r2SCAN meta-GGA predicts that 1T-zirconium disulphide has a calculated band gap of 1.37 eV. Experiment gives ZrS2 (P-3m1) a band gap of 1.7 eV (1T).

r2SCAN meta-GGA gives Cu2SiSe3 in Cc a calculated Kane energy of the transition across the least direct gap of 1.87 eV.